rutile ruthenium dioxide by LAK -> atomic volume 10.8 A^3/atom; vs observed: volume 10.46 Å³/atom (diffraction)
Be4HgTe5 [I-4] by PET-OMat-S (machine-learned potential) -> atomic volume 25.0 A^3/atom
Ga3As2Sb [I-4m2] by r²SCAN -> atomic volume 24.7 A^3/atom
cesium peroxide (CsO) [Immm] by LDA -> atomic volume 24.1 A^3/atom; vs observed: volume 26.11 Å³/atom (diffraction)
Fe2Co3Au3 [Pmmm] by EAM (force field) -> atomic volume 13.4 A^3/atom
silver antimony selenide (AgSbSe2) [P3m1] by AM05 -> atomic volume 29.4 A^3/atom
TiZr2Hf2N5 [Immm], (010)-plane biaxial strain: -1% by PET-OMat-S (machine-learned potential) -> atomic volume 11.3 A^3/atom
Al2NP [R3m], (0001)-plane biaxial strain: +1.5% by GGA-PBEsol -> atomic volume 15.3 A^3/atom